| formula | space group | case | measured | theory | remark | result |
|---|---|---|---|---|---|---|
| cubic CdF$_2$ | - | V$_\text{Cd}$ (q = 0) defect, 24-atom cell | undoped CdF2 (Fm-3m): band gap 8.0 eV (approximate value) | DFT (PBE) | - | theoretical largest spacing between adjacent energy levels near the Fermi level 3.327 eV; theoretical E$_{gap}$ (HOMO-LUMO) 0.000 eV |
| PtK$_2$Cl$_4$ | P4/mmm | Sb$_\text{Pt}$ defect, 25% Sb | - | HSE06@PBE | doubtful | theoretical largest spacing between adjacent energy levels near the Fermi level 1.385 eV; theoretical E$_{gap}$ (HOMO-LUMO) 1.385 eV; total magnetization of the cell 1 μB; max. atomic spin moment m$_s$ 0.566 μB |
| Ta2CAl | R-3m | (11-20) surface, 6.2 Å film | - | DFT (PBE) | - | electron work function 3.35 eV |
| bcc Fe | - | Zn$_\text{Fe}$ defect, 1 in 32 | - | DFT (PBEsol) | - | ΔE$_{sub}$ 0.34 eV |
| In$_3$Ni$_2$ | P$\bar{3}$m1 | - | - | DFT (PBE) | - | DOS within ~0.4 eV of E$_F$ 0.356 states/eV per atom |
| double perovskite Ba2ScTaO6 | Fm-3m | - | - | r2SCAN meta-GGA | - | cell volume per atom 14.1 Å3/atom |
| CuPt-ordered Ga$_2$PAs | - | - | Ga2PAs (alloy, F-43m): band gap 2.0 eV (300 K) | HSE06@PBE | - | theoretical band-gap energy 1.50 eV |
| MoSeTe | P$\bar{3}$m1 | nanosheet, 4 layers | - | DFT-LDA | - | ionization energy 5.09 eV |